Calculated properties

Ga4Pd3IrY2 (No. 115), point defect Al_Ga (site 2 of 3), sublattice concentration 1/12 | BLYP (remark: doubtful: it includes the strain energy of another functional's geometry) | substitution energy -0.58 eV
HgScRbF6 (No. 149), point defect O_F, x_O = 16.7% | r²SCAN+rVV10 | net spin moment of the cell 1 μB | largest spin moment on one atom 0.881 μB
CsCl-type barium monotelluride, neutral point defect Te_i, Ba-rich limit, 32-atom supercell | WC (remark: doubtful: it includes the strain energy of another functional's geometry) | defect formation energy 3.63 eV
SnVWMoS8 (No. 8) | r2SCAN meta-GGA | density of states within about 0.4 eV of the Fermi level 0.209 states/eV per atom | spin polarisation near the Fermi level 34.48 % | largest spin moment on one atom 1.236 μB
YW4O12 (I4/mmm), neutral H interstitial, 34-atom cell, from the pure elements | r2SCAN meta-GGA (remark: doubtful: a missing or small moment may come from starting with too little spin, or none) | defect formation energy 3.38 eV
Ag2AuIn (Fm-3m) | GGA-PBEsol (remark: doubtful: two programs disagree under PBEsol) | reflectance at 589 nm 72.06 % | extinction coefficient at 589 nm 3.869 | refractive index at 193 nm 1.179 | extinction coefficient at 193 nm 1.349
lacunar spinel GaV4Se8(001) slab (No. 216), 5.0 Å thick | GGA-PBEsol (remark: doubtful) | largest spin moment on one atom 0.709 μB
TaZr3Si4C8 (No. 1) | optPBE-vdW (remark: doubtful: it includes the strain energy of another functional's geometry) | energy of formation -0.11 eV per atom
Sn5S6(010) slab (No. 12), 16.9 Å thick | r2SCAN meta-GGA | computed band gap 0.45 eV
Sc2Ni6B (Fm-3m), (111) surface, 17.3 Å film | v2-sregTM | work function 4.50 eV
Ta2BaAs2O11 (No. 166) | r²SCAN+D3(BJ) | energy of formation -2.45 eV per atom
3R-copper(I) gallium oxide, point defect Al_Ga, x_Al = 25% | PBE0 | computed widest gap near the Fermi level 3.420 eV | computed gap between filled and empty levels 3.420 eV [measured: undoped CuGaO2 (R-3m): band gap 2.55 eV (powder, optical absorption)]